Relaxed structures from a DFT study of Ag on Zr's site in Pb2ZrTiO6 (R3m)

They can include metastable forms and reference structures, such as a clean host or a free molecule. Learned potentials proposed many of the starting structures, and made any amorphous part.

A periodic cell (AgO36Pb12Ti6Zr5, charge -2, atomic moments summing to 1 μB), relaxed in r2SCAN with forces of up to 0.13 eV/Å left:
60
Lattice="5.7339 -6.621 -4.7477 -2.867 8.2762 -4.7477 5.7339 6.621 4.7477" pbc="T T T"
O 3.018 0.084 -7.61
O 3.82 2.62 -7.548
Ti 2.885 1.66 -6.238
O 5.553 -1.668 -5.294
O 4.386 0.968 -5.297
O 4.397 5.614 -5.331
O 1.49 5.918 -5.282
O 7.25 5.945 -5.296
O 2.614 3.281 -5.24
Pb 0.071 3.295 -4.816
Pb 5.802 3.306 -4.849
Zr 5.764 -0.024 -3.894
Zr 2.904 4.955 -3.874
Zr 8.642 4.985 -3.903
O 6.039 1.752 -2.965
O 3.087 -3.218 -2.89
O 7.175 -1.065 -2.882
O 0.18 1.758 -2.875
O 4.327 3.921 -2.893
O 1.258 4.286 -2.86
O 7.02 4.254 -2.931
O 3.072 6.682 -2.853
O 4.075 9.233 -2.91
O 4.158 -0.7 -2.843
O 1.445 8.743 -2.842
O 6.984 8.844 -2.782
Pb 5.794 -3.375 -2.495
Pb 8.635 1.649 -2.486
Pb 0.09 6.678 -2.495
Pb 5.793 6.669 -2.48
Pb 2.922 1.63 -2.35
Ti 5.804 3.339 -1.554
Ti 2.874 -1.711 -1.521
Ti 8.614 -1.66 -1.503
Ti 0.006 3.318 -1.504
Ti 2.876 8.257 -1.523
O 4.576 2.263 -0.722
O 2.66 -0.067 -0.59
O 8.432 0.004 -0.577
O 1.512 2.686 -0.587
O 7.338 2.676 -0.613
O 7.23 7.243 -0.555
O 1.554 7.253 -0.566
O 4.412 7.598 -0.581
O 2.675 9.91 -0.576
O 4.399 12.242 -0.569
O 10.18 2.308 -0.52
O 5.582 4.926 -0.533
Pb 5.593 0.056 -0.066
Pb 8.606 4.985 -0.072
Pb 0.11 0.06 -0.042
Pb 2.892 4.856 -0.042
Zr 8.579 1.636 0.848
Ag 2.859 1.645 0.883
Zr 5.753 6.616 0.864
O 3.19 3.493 1.891
O 7.162 5.563 1.867
O 4.146 5.93 1.893
O 4.275 10.543 1.899
Pb 5.626 3.298 2.23

A periodic cell (AgO36Pb12Ti6Zr5, charge -2, atomic moments summing to 0.9 μB), relaxed in r2SCAN with forces of up to 0.18 eV/Å left:
60
Lattice="5.7339 -6.621 -4.7477 -2.867 8.2762 -4.7477 5.7339 6.621 4.7477" pbc="T T T"
O 3.043 0.126 -7.643
O 4.099 2.662 -7.531
Ti 2.861 1.655 -6.21
O 7.161 5.809 -5.377
O 5.648 -1.666 -5.25
O 4.387 0.946 -5.318
O 4.355 5.664 -5.304
O 2.731 3.268 -5.23
O 1.449 5.906 -5.21
Pb 0.02 3.324 -4.785
Pb 5.746 3.336 -4.759
Zr 5.684 -0.008 -3.892
Zr 2.883 4.942 -3.888
Zr 8.588 5.023 -3.929
Ag 0.426 10.105 -3.241
O 4.117 -0.797 -2.857
O 5.899 1.787 -2.899
O 7.02 4.24 -2.901
O 1.502 8.432 -2.921
O 4.105 9.225 -2.896
O 7.147 -0.749 -2.757
O 4.32 3.943 -2.841
O 1.28 4.253 -2.845
O 3.222 6.629 -2.825
O 7.154 8.97 -2.756
Pb 5.999 -3.412 -2.57
Pb 8.446 1.583 -2.498
Pb -0.037 6.624 -2.535
Pb 5.73 6.612 -2.468
Pb 2.866 1.683 -2.181
Ti 2.945 -1.688 -1.521
Ti 8.623 -1.621 -1.507
Ti -0.074 3.328 -1.526
Ti 5.727 3.316 -1.489
Ti 2.882 8.229 -1.494
O 2.665 -0.112 -0.609
O 1.349 2.548 -0.63
O 7.238 2.609 -0.579
O 5.625 4.976 -0.579
O 4.423 7.566 -0.585
O 2.704 9.868 -0.583
O 4.347 12.23 -0.613
O 8.462 0.002 -0.525
O 4.453 2.361 -0.523
O 10.058 2.431 -0.534
O 1.57 7.272 -0.491
O 7.263 7.292 -0.537
Pb 5.687 -0.011 -0.069
Pb 2.769 4.922 -0.128
Pb 8.532 4.945 -0.077
Pb 0.375 0.253 -0.043
Zr 8.661 1.605 0.857
Zr 5.7 6.633 0.876
O 8.571 3.392 1.848
O 2.54 3.676 1.772
O 4.3 10.642 1.841
O 7.116 5.577 1.851
O 4.11 5.851 1.856
O 5.823 8.387 1.852
Pb 5.997 3.344 2.225

A periodic cell (AgO36Pb12Ti6Zr5, charge -3), relaxed in r2SCAN with forces of up to 0.22 eV/Å left:
60
Lattice="5.7339 -6.621 -4.7477 -2.867 8.2762 -4.7477 5.7339 6.621 4.7477" pbc="T T T"
O 3.894 2.652 -7.51
Ti 2.84 1.674 -6.219
O 7.151 5.8 -5.363
O 4.387 0.939 -5.323
O 4.342 5.62 -5.277
O 5.651 -1.681 -5.211
O 2.653 3.223 -5.163
O 1.428 5.895 -5.199
Pb 5.739 3.349 -4.798
Zr 5.675 -0.014 -3.874
Zr 2.869 4.946 -3.864
Zr 8.577 4.99 -3.909
Ag 0.441 10.126 -3.176
O 5.936 1.805 -2.957
O 6.994 4.26 -2.882
O 8.745 6.73 -2.897
O 4.036 9.246 -2.898
O 4.087 -0.779 -2.837
O 4.288 3.908 -2.839
O 1.259 4.259 -2.814
O 3.227 6.584 -2.765
O 1.491 8.394 -2.822
Pb 5.992 -3.377 -2.578
O 7.071 -0.697 -2.637
O 6.982 8.91 -2.643
Pb 8.41 1.523 -2.508
Pb -0.068 6.605 -2.524
Pb 5.746 6.638 -2.468
Pb 2.853 1.663 -2.187
Ti 2.906 -1.711 -1.502
Ti 8.594 -1.634 -1.496
Ti -0.089 3.312 -1.495
Ti 5.722 3.306 -1.511
Ti 2.858 8.201 -1.485
O 2.633 -0.132 -0.576
O 4.485 2.267 -0.631
O 1.357 2.537 -0.624
O 7.235 2.594 -0.582
O 4.455 7.578 -0.584
O 4.334 12.213 -0.585
O 8.46 -0.012 -0.478
O 10.093 2.405 -0.457
O 5.564 4.922 -0.525
O 7.258 7.203 -0.502
O 2.698 9.844 -0.529
O 1.621 7.202 -0.422
Pb 2.797 4.89 -0.149
Pb 8.507 4.967 -0.056
Pb 5.597 0.032 -0.045
Pb 0.353 0.238 -0.042
Pb 5.746 9.918 -0.039
Zr 8.624 1.601 0.873
Zr 5.683 6.624 0.878
O 2.503 3.735 1.8
O 8.567 3.39 1.87
O 7.092 5.576 1.882
O 4.068 5.873 1.87
O 5.803 8.382 1.873
O 4.282 10.654 1.908
Pb 5.91 3.306 2.249

A periodic cell (AgO36Pb12Ti6Zr5, charge -3), relaxed in r2SCAN with forces of up to 0.18 eV/Å left:
60
Lattice="5.7339 -6.621 -4.7477 -2.867 8.2762 -4.7477 5.7339 6.621 4.7477" pbc="T T T"
Pb 2.854 1.694 -9.464
O 3.127 0.052 -7.601
O 3.681 2.72 -7.478
Ti 2.844 1.657 -6.205
O 5.523 -1.62 -5.406
O 1.559 5.852 -5.395
O 4.34 0.975 -5.283
O 4.388 5.601 -5.336
O 7.22 6.007 -5.209
O 2.54 3.195 -5.136
Pb 5.742 3.297 -4.823
Zr 5.772 -0.004 -3.942
Zr 2.864 4.961 -3.929
Zr 8.604 4.959 -3.937
Ag -0.199 9.714 -3.687
O 4.226 -0.84 -2.964
O 1.16 4.365 -2.951
O 3.103 -3.271 -2.919
O 7.183 -1.033 -2.921
O 5.926 1.74 -2.912
O 0.182 1.778 -2.936
O 4.278 3.944 -2.888
O 6.983 4.254 -2.906
O 2.954 6.685 -2.862
O 7.018 8.703 -2.927
O 1.744 9.046 -2.875
O 4.269 9.129 -2.762
Pb 5.758 -3.215 -2.555
Pb 8.65 1.56 -2.518
Pb 0.005 6.558 -2.532
Pb 5.712 6.683 -2.489
Pb 2.897 1.643 -2.315
Ti 2.827 -1.755 -1.58
Ti -0.028 3.304 -1.582
Ti 8.635 -1.674 -1.513
Ti 5.788 3.333 -1.537
Ti 2.871 8.213 -1.541
O 2.974 -0.123 -0.699
O 1.502 2.75 -0.713
O 8.414 0.037 -0.624
O 10.168 2.3 -0.569
O 4.469 2.379 -0.649
O 7.254 2.633 -0.565
O 7.183 7.207 -0.61
O 1.468 7.353 -0.607
O 2.682 9.927 -0.553
O 5.561 4.909 -0.5
O 4.371 7.531 -0.534
O 4.458 12.273 -0.489
Pb 5.394 0.047 -0.176
Pb 2.916 4.685 -0.071
Pb 8.627 4.982 -0.097
Pb 5.74 9.904 -0.129
Zr 8.54 1.6 0.821
Zr 5.751 6.581 0.871
O 3.202 3.572 1.92
O 7.234 5.601 1.863
O 4.239 10.53 1.867
O 4.181 6.012 1.981
Pb 5.483 2.991 2.115

A periodic cell (AgO36Pb12Ti6Zr5, charge +2, atomic moments summing to 0.9 μB), relaxed in r2SCAN with forces of up to 0.22 eV/Å left:
60
Lattice="5.7339 -6.621 -4.7477 -2.867 8.2762 -4.7477 5.7339 6.621 4.7477" pbc="T T T"
O 4.165 2.831 -7.625
Pb 2.615 4.7 -7.236
Ti 2.768 1.586 -6.164
O 7.194 5.613 -5.384
O 1.513 5.765 -5.358
O 4.32 0.907 -5.329
O 5.653 -1.664 -5.228
O 2.76 3.272 -5.232
O 4.502 5.676 -5.099
Pb 5.862 3.376 -4.911
Pb 0.058 3.304 -4.751
Zr 5.636 0.079 -3.956
Zr 2.907 4.991 -3.908
Zr 8.669 5.022 -3.875
O 7.464 -2.184 -2.997
O 4.175 -0.852 -2.897
O 1.268 4.109 -2.863
O 8.605 6.791 -2.873
O 5.698 1.75 -2.791
O 6.988 4.208 -2.849
O 2.72 6.738 -2.834
O 1.287 9.09 -2.788
O 4.136 9.101 -2.773
O 7.265 9.096 -2.77
O 4.21 4.055 -2.658
O 7.155 -0.822 -2.592
Pb 0.134 6.936 -2.56
Pb 8.854 1.794 -2.498
Pb 5.807 6.466 -2.465
Pb 2.947 1.765 -2.381
Ti 2.883 -1.677 -1.533
Ti 5.811 3.288 -1.521
Ti 0.033 3.422 -1.468
Ti 8.67 -1.617 -1.355
Ti 2.943 8.267 -1.418
O 2.889 -0.155 -0.571
O 1.544 2.609 -0.554
O 5.664 4.956 -0.56
O 10.135 2.415 -0.473
O 7.228 2.526 -0.53
O 1.438 7.373 -0.527
O 4.249 7.364 -0.491
O 7.18 7.361 -0.48
O 4.37 12.222 -0.543
O 8.768 -0.062 -0.43
O 4.37 2.414 -0.425
Pb 3.009 5.03 -0.405
O 2.788 9.823 -0.393
Pb 8.681 4.845 -0.061
Pb 5.428 0.1 -0.049
Pb 0.143 0.245 -0.04
Ag 2.854 1.876 0.848
Zr 8.536 1.554 0.876
Zr 5.727 6.518 0.95
O 8.752 3.338 1.843
O 4.171 5.527 1.878
O 7.166 5.52 1.93
O 5.673 8.273 1.943
O 4.259 10.596 1.999
Pb 5.836 3.32 2.273

A periodic cell (AgO36Pb12Ti6Zr5, charge -3), relaxed in r2SCAN with forces of up to 0.11 eV/Å left:
60
Lattice="5.7339 -6.621 -4.7477 -2.867 8.2762 -4.7477 5.7339 6.621 4.7477" pbc="T T T"
Pb 2.849 1.701 -9.437
O 3.1 0.06 -7.579
O 3.708 2.698 -7.455
Ti 2.849 1.663 -6.186
O 5.525 -1.602 -5.383
O 1.552 5.85 -5.377
O 4.394 5.618 -5.308
O 4.336 0.985 -5.247
O 7.23 6.003 -5.213
O 2.541 3.21 -5.126
Pb 2.896 -1.628 -4.833
Pb 5.749 3.295 -4.804
Zr 5.761 -0.002 -3.912
Zr 2.869 4.977 -3.913
Zr 8.603 4.976 -3.911
O 3.104 -3.273 -2.896
O 7.178 -1.021 -2.889
O 4.219 -0.839 -2.938
O 0.179 1.79 -2.91
O 5.938 1.753 -2.903
O 4.265 3.936 -2.867
O 6.975 4.267 -2.891
O 1.147 4.385 -2.948
O 7.012 8.728 -2.895
O 2.928 6.685 -2.834
O 1.698 9.038 -2.835
O 4.241 9.129 -2.764
Pb 5.719 -3.217 -2.532
Pb 8.643 1.571 -2.503
Pb 0.042 6.581 -2.506
Pb 5.715 6.702 -2.464
Pb 2.9 1.68 -2.304
Ti 2.819 -1.741 -1.565
Ti -0.038 3.319 -1.56
Ti 8.625 -1.662 -1.496
Ti 5.789 3.346 -1.518
Ti 2.866 8.23 -1.515
O 2.96 -0.123 -0.671
O 1.514 2.783 -0.722
O 8.445 0.048 -0.605
O 4.488 2.361 -0.637
O 7.266 2.652 -0.554
O 7.183 7.206 -0.591
O 1.471 7.345 -0.574
O 10.178 2.32 -0.531
O 5.553 4.915 -0.481
O 4.37 7.534 -0.526
O 2.681 9.924 -0.526
O 4.452 12.271 -0.476
Pb 5.373 0.068 -0.142
Pb 5.755 9.943 -0.106
Pb 2.914 4.762 -0.048
Zr 8.531 1.609 0.836
Zr 5.756 6.601 0.889
Ag 2.653 1.531 1.017
O 3.2 3.599 1.932
O 7.225 5.596 1.883
O 4.228 10.536 1.894
O 4.172 6.024 1.971
Pb 5.465 3.018 2.145

A periodic cell (AgO36Pb12Ti6Zr5, charge -1), relaxed in r2SCAN with forces of up to 0.17 eV/Å left:
60
Lattice="5.7339 -6.621 -4.7477 -2.867 8.2762 -4.7477 5.7339 6.621 4.7477" pbc="T T T"
O 3.808 2.571 -7.52
Ti 2.889 1.657 -6.205
O 4.315 0.898 -5.255
O 4.349 5.639 -5.332
O 7.181 5.835 -5.306
O 5.596 -1.712 -5.241
O 2.604 3.28 -5.193
O 1.45 5.917 -5.246
Pb 5.852 3.308 -4.871
Pb 2.885 -1.589 -4.794
Pb 0.146 3.269 -4.785
Zr 5.773 -0.018 -3.896
Zr 2.925 4.963 -3.863
Zr 8.673 4.973 -3.908
O 6.043 1.754 -2.973
O 7.215 -1.068 -2.881
O 4.347 3.984 -2.857
O 7.047 4.209 -2.929
O 1.324 8.888 -2.95
O 4.041 9.19 -2.879
O 3.046 -3.194 -2.84
O 4.178 -0.688 -2.802
O 0.148 1.732 -2.832
O 1.265 4.246 -2.833
O 2.866 6.731 -2.848
O 8.554 6.684 -2.834
O 6.958 8.884 -2.744
Pb 5.814 -3.372 -2.479
Pb 8.598 1.741 -2.471
Pb 5.956 6.64 -2.488
Pb 0.206 6.712 -2.532
Pb 2.933 1.611 -2.413
Ti 5.801 3.354 -1.555
Ti 2.854 -1.721 -1.503
Ti 8.584 -1.601 -1.464
Ti -0.017 3.312 -1.483
Ti 2.96 8.227 -1.486
O 4.588 2.261 -0.755
O 7.354 2.633 -0.619
O 1.478 7.324 -0.608
O 2.666 9.9 -0.565
O 2.662 0.006 -0.541
O 8.483 -0.033 -0.52
O 10.191 2.301 -0.457
O 1.551 2.654 -0.531
O 5.642 4.917 -0.503
O 7.169 7.281 -0.514
O 4.335 7.553 -0.509
O 4.391 12.303 -0.503
Pb 5.571 0.067 -0.105
Pb 2.879 4.826 -0.055
Pb 0.026 0.068 -0.016
Ag 2.809 1.62 0.761
Zr 8.545 1.67 0.896
Zr 5.74 6.579 0.914
O 3.106 3.312 1.806
O 7.205 5.634 1.917
O 4.165 5.757 1.921
O 4.253 10.533 1.984
Pb 5.497 3.237 2.22

A periodic cell (AgO36Pb12Ti6Zr5, charge -1), relaxed in r2SCAN with forces of up to 0.23 eV/Å left:
60
Lattice="5.7339 -6.621 -4.7477 -2.867 8.2762 -4.7477 5.7339 6.621 4.7477" pbc="T T T"
O 3.034 0.146 -7.616
O 4.349 2.654 -7.534
Ti 2.809 1.61 -6.175
O 7.135 5.764 -5.381
O 5.636 -1.668 -5.261
O 4.359 0.9 -5.309
O 4.348 5.683 -5.306
O 2.833 3.27 -5.238
O 1.452 5.88 -5.237
Pb 5.666 3.332 -4.75
Zr 5.697 0.004 -3.875
Zr 2.824 4.917 -3.915
Zr 8.546 5.066 -3.943
Ag 0.433 10.13 -3.34
O 1.484 8.49 -3.004
O 4.119 -0.831 -2.876
O 1.256 4.186 -2.863
O 7.054 4.159 -2.882
O 3.152 6.656 -2.861
O 4.155 9.175 -2.889
O 7.15 -0.847 -2.79
O 5.754 1.767 -2.824
O 4.339 4.046 -2.822
O 7.321 9.065 -2.796
Pb 5.986 -3.426 -2.559
Pb 8.589 1.779 -2.479
Pb 5.585 6.491 -2.481
Pb -0.083 6.721 -2.526
Pb 2.885 1.679 -2.179
Ti 2.948 -1.689 -1.531
Ti 8.621 -1.595 -1.507
Ti 5.743 3.293 -1.465
Ti -0.058 3.365 -1.536
Ti 2.873 8.248 -1.491
O 2.698 -0.103 -0.638
O 1.304 2.51 -0.641
O 9.992 2.455 -0.583
O 7.216 2.584 -0.557
O 5.658 4.988 -0.597
O 4.357 7.51 -0.582
O 2.752 9.878 -0.6
O 4.342 12.249 -0.591
O 8.492 -0.025 -0.509
O 1.505 7.334 -0.522
O 7.234 7.358 -0.505
O 4.415 2.422 -0.417
Pb 5.757 -0.054 -0.099
Pb 0.41 0.278 -0.059
Pb 8.569 4.931 -0.068
Pb 2.765 4.978 -0.122
Pb 5.662 9.936 -0.033
Zr 8.694 1.576 0.874
Zr 5.689 6.61 0.888
O 2.516 3.616 1.697
O 8.541 3.372 1.847
O 4.247 10.604 1.814
O 7.114 5.58 1.861
O 4.109 5.791 1.852
O 5.726 8.363 1.851
Pb 6.027 3.351 2.222

A periodic cell (AgO36Pb12Ti6Zr5, charge +1), relaxed in r2SCAN with forces of up to 0.40 eV/Å left:
60
Lattice="5.7339 -6.621 -4.7477 -2.867 8.2762 -4.7477 5.7339 6.621 4.7477" pbc="T T T"
O 4.198 2.656 -7.618
Ti 2.793 1.631 -6.17
O 7.154 5.602 -5.369
O 4.302 0.86 -5.316
O 1.424 5.752 -5.277
O 5.682 -1.686 -5.202
O 2.749 3.249 -5.204
O 4.452 5.668 -5.151
Pb 5.852 3.383 -4.89
Pb 0.099 3.353 -4.751
Zr 5.654 0.052 -3.951
Zr 2.903 5.002 -3.907
Zr 8.67 4.997 -3.882
O 7.672 -2.237 -3.038
O 4.18 -0.896 -2.894
O 6.986 4.185 -2.852
O 8.544 6.754 -2.879
O 5.683 1.723 -2.776
O 1.301 4.094 -2.829
O 2.732 6.75 -2.841
O 1.294 9.064 -2.817
O 4.107 9.107 -2.791
O 7.241 9.072 -2.776
O 7.205 -0.851 -2.675
O 4.237 4.045 -2.696
Pb 0.102 6.962 -2.559
Pb 5.561 -3.487 -2.534
Pb 8.841 1.76 -2.462
Pb 5.884 6.5 -2.456
Pb 2.927 1.737 -2.362
Ti 2.906 -1.68 -1.522
Ti 5.798 3.291 -1.526
Ti 0.037 3.415 -1.465
Ti 8.666 -1.618 -1.377
Ti 2.939 8.27 -1.421
O 2.89 -0.111 -0.618
O 5.673 4.962 -0.561
O 8.706 -0.042 -0.452
O 10.102 2.422 -0.472
O 7.203 2.519 -0.539
O 1.505 2.561 -0.521
O 1.415 7.4 -0.543
O 4.25 7.383 -0.492
O 7.176 7.377 -0.509
O 4.324 12.272 -0.541
O 4.333 2.47 -0.406
Pb 3.037 5.028 -0.388
O 2.781 9.83 -0.402
Pb 5.463 0.116 -0.027
Pb 0.14 0.188 -0.022
Pb 8.642 4.866 -0.047
Zr 8.549 1.567 0.893
Ag 2.841 1.849 0.867
Zr 5.742 6.559 0.94
O 8.607 3.344 1.86
O 4.231 5.611 1.92
O 7.175 5.567 1.909
O 5.685 8.308 1.948
O 4.279 10.607 1.997
Pb 5.878 3.367 2.257

A periodic cell (AgO36Pb12Ti6Zr5, charge +4, atomic moments summing to 0.9 μB), relaxed in r2SCAN with forces of up to 0.16 eV/Å left:
60
Lattice="5.7339 -6.621 -4.7477 -2.867 8.2762 -4.7477 5.7339 6.621 4.7477" pbc="T T T"
O 4.097 3.107 -7.624
O 1.562 2.543 -7.503
Pb 2.571 4.589 -7.135
Ti 2.752 1.525 -6.16
O 1.763 5.803 -5.543
O 7.221 5.568 -5.434
O 4.282 0.916 -5.293
O 2.761 3.29 -5.205
O 5.591 -1.723 -5.145
Pb 5.927 3.332 -5.071
O 4.588 5.689 -4.956
O 0.163 7.872 -5.002
Pb 3.007 -1.754 -4.864
Zr 5.658 0.084 -3.979
Zr 2.944 5.001 -3.876
Zr 8.672 5.023 -3.909
O 3.316 -3.222 -2.947
O 7.266 -2.323 -2.87
O 1.17 4.286 -2.89
O 8.61 6.809 -2.878
O 2.611 6.872 -2.939
O 4.135 -0.617 -2.784
O 5.749 1.772 -2.793
O 6.984 4.27 -2.804
Pb 0.164 6.687 -2.659
O 4.149 9.209 -2.702
Pb 8.857 1.803 -2.581
O 4.159 4.091 -2.565
O 7.07 -0.908 -2.533
Pb 3.041 1.798 -2.537
Pb 5.819 6.436 -2.511
O 1.213 9.709 -2.536
Ti 2.863 -1.673 -1.546
Ti 5.858 3.311 -1.549
Ti 0.014 3.391 -1.47
Ti 2.952 8.213 -1.434
Ti 8.649 -1.625 -1.342
O 1.516 2.488 -0.698
O 1.402 7.405 -0.571
O 4.365 2.277 -0.501
O 10.163 2.339 -0.511
O 7.271 2.594 -0.494
O 5.616 4.902 -0.486
O 4.207 7.285 -0.511
O 7.171 7.324 -0.471
O 4.474 12.122 -0.536
O 8.778 -0.104 -0.358
Pb 5.404 -0.007 -0.354
Pb 3.043 4.988 -0.317
O 2.78 9.779 -0.343
Pb 0.105 0.313 -0.078
Pb 5.761 9.864 -0.02
Zr 8.513 1.562 0.839
Ag 2.823 1.959 0.771
Zr 5.735 6.464 0.966
O 4.117 5.513 1.885
O 5.624 8.282 1.865
O 7.189 5.549 2.028
O 4.204 10.602 2.04
Pb 5.73 3.154 2.245

A periodic cell (AgO78Pb26Ti13Zr12, charge -3), relaxed in r2SCAN:
130
Lattice="11.4679 -3.3105 4.7477 8.6009 1.6552 -9.4954 2.867 8.2762 9.4954" pbc="T T T"
O 9.853 2.568 -7.649
Ti 8.557 1.646 -6.218
O 12.965 0.658 -5.286
O 10.12 0.95 -5.332
O 8.502 3.332 -5.305
O 7.253 0.761 -5.225
Pb 11.503 3.31 -4.788
Zr 11.454 0.012 -3.863
Zr 8.609 4.955 -3.853
Zr 17.221 -0.031 -3.842
O 15.608 -0.753 -2.859
O 17.338 1.746 -2.854
O 5.779 1.782 -2.854
O 11.659 1.785 -2.906
O 6.991 4.24 -2.87
O 12.743 4.26 -2.866
O 18.644 -0.983 -2.795
O 12.916 -0.921 -2.828
O 10.06 4.018 -2.822
Pb 14.328 1.629 -2.455
Pb 11.509 6.612 -2.445
Pb 8.633 1.687 -2.167
Ti 14.313 -1.651 -1.483
Ti 5.705 3.345 -1.485
Ti 11.509 3.347 -1.494
Ti 17.2 3.313 -1.463
O 8.45 -0.097 -0.579
O 2.697 0.015 -0.575
O 10.239 2.346 -0.595
O 7.142 2.591 -0.608
O 13.031 2.61 -0.601
O 14.262 -0.005 -0.544
O 4.385 2.426 -0.465
O 15.855 2.368 -0.533
O 18.688 2.595 -0.543
O 11.395 4.974 -0.525
O 17.071 4.957 -0.541
O 12.947 7.369 -0.548
O 10.065 7.536 -0.543
Pb 11.291 0.086 -0.09
Pb 17.189 0.022 -0.008
Pb 6.103 0.252 -0.045
Pb 8.545 4.902 -0.049
Pb 14.34 4.994 -0.041
Zr 2.903 1.658 0.903
Zr 14.315 1.656 0.873
Zr 11.451 6.646 0.897
Ag 9.066 1.833 1.641
O 10.153 0.108 1.87
O 15.759 0.72 1.922
O 12.697 0.942 1.861
O 2.939 3.42 1.922
O 14.398 3.422 1.86
O 20.168 3.418 1.883
O 8.277 3.718 1.862
O 12.915 5.649 1.891
O 18.639 5.634 1.875
O 9.908 5.83 1.9
O 15.629 5.847 1.895
O 11.577 8.381 1.919
O 11.854 -1.732 2.048
O 4.177 0.61 2.027
O 6.816 0.982 1.972
O 7.208 5.98 1.977
Pb 5.985 3.2 2.185
Pb 8.559 -1.652 2.27
Pb 14.293 -1.662 2.315
Pb 11.605 3.339 2.289
Pb 17.232 3.376 2.295
Pb 8.473 8.175 2.287
Pb 14.36 8.399 2.306
Ti 14.335 5.008 3.25
Ti 11.477 -0.055 3.268
Ti 5.748 0.026 3.265
Ti 8.604 5.001 3.278
Ti 20.074 4.971 3.267
O 7.255 -0.703 4.212
O 13.046 -0.666 4.208
O 11.324 1.63 4.172
O 12.939 4.029 4.158
O 7.192 4.128 4.247
O 18.66 4.08 4.17
O 10.062 4.215 4.168
O 15.801 4.238 4.166
O 14.213 6.595 4.234
O 19.954 6.605 4.223
O 8.543 6.673 4.222
O 10.178 -0.985 4.301
O 5.571 1.638 4.274
O 17.154 1.681 4.253
O 4.299 4.303 4.295
Pb 11.491 -3.283 4.711
Pb 14.299 1.62 4.737
Pb 5.75 6.573 4.71
Pb 11.44 6.654 4.736
Pb 17.184 6.682 4.71
Pb 8.611 1.605 4.775
Zr 5.75 3.314 5.625
Zr 11.452 3.296 5.611
Zr 17.161 3.34 5.627
Zr 8.595 8.303 5.657
O 12.903 2.337 6.603
O 9.878 2.552 6.642
O 11.601 5.049 6.606
O 17.256 5.137 6.595
O 4.317 7.176 6.595
O 10.02 7.253 6.641
O 7.011 7.485 6.636
O 12.749 7.496 6.646
O 7.18 2.307 6.655
O 15.592 2.584 6.659
O 5.887 5.035 6.684
Pb 11.505 -0.021 7.061
Pb 14.332 4.926 7.072
Pb 8.584 4.99 7.071
Ti 14.365 1.638 8.025
Ti 5.746 6.626 8.012
Ti 11.476 6.587 8.006
O 14.182 3.331 8.915
O 10.089 5.646 8.934
O 15.825 5.676 8.938
O 18.672 5.86 8.919
O 12.931 0.768 8.952
O 7.195 5.864 8.952
O 12.963 5.904 8.989
Pb 11.469 3.281 9.469
Zr 8.596 5.018 10.381
Zr 14.356 4.956 10.397
O 12.751 4.207 11.396
O 8.768 6.725 11.413
